First-principles data

GW (G0W0@PBE) gives marcasite FeS2 (Pnnm, #58) (+1.6% [001] uniaxial strain) (remark: doubtful) a theoretical band-gap energy of 0.00 eV.
LDA gives ordered NbSn0.5Ge0.5O4 (Cmm2, #35) a theoretical band-gap energy of 0.00 eV.
PBE gives SnGeS3Se (Ima2) (remark: doubtful: the gap is so narrow that the bands may be crossed or inverted) a theoretical band-gap energy of 0.10 eV.
revPBE predicts that C6 Si5 Sn1 (R3, #146) has a theoretical band-gap energy of 2.47 eV.
In experiments on Cu12As4S13 (I-43m), the band gap is 1.75 eV (nanostructure). PBE gives Cu12As4S13 (I-43m) (-1% biaxial strain in the (001) plane) a theoretical band-gap energy of 0.00 eV.
In experiments on In1 N1 (P63mc), the band gap is 0.7 eV (wurtzite, 298 K, approximate). HSE06 predicts that In1 N1 has a theoretical band-gap energy of 0.60 eV.
PBE predicts that Al1 La1 Nb2 O8 (C2, #5) has a theoretical band-gap energy of 2.50 eV.
r2SCAN gives Hf2 Nb1 Te8 Zr1 (P-3m1, #164) a theoretical band-gap energy of 0.00 eV.
r2SCAN predicts that Si2N2O (Imm2) has a theoretical band-gap energy of 5.38 eV.
PBE+D3(BJ) gives CaHBr (P4/nmm) a theoretical band-gap energy of 3.86 eV.
AM05+SOC gives Ru2 Ta1 Ti1 (Fm-3m, #225) a theoretical band-gap energy of 0.00 eV.
HSE06@PBE gives ordered YIn0.5Ga0.5S3 (P-6m2, #187) (pressurized to 1.5 GPa) a theoretical band-gap energy of 1.30 eV.
LDA gives C1 N1 Ti2 (Cmmm, #65) a theoretical band-gap energy of 0.00 eV.
As measured, PbSe (Fm-3m) has a band gap of 0.27 eV (halite). HSEsol predicts that clausthalite (PbSe) has a theoretical band-gap energy of 0.61 eV.
As measured, (In0.25Ga0.75)2O3 (alloy) has a band gap of 4.55 eV (PLD film). vdW-DF2 predicts that InGa3O6 (Cm) has a theoretical band-gap energy of 1.01 eV.
HSE06 gives a nanosheet of ordered W0.5Mo0.5S1.25Se0.75 a theoretical band-gap energy of 2.14 eV.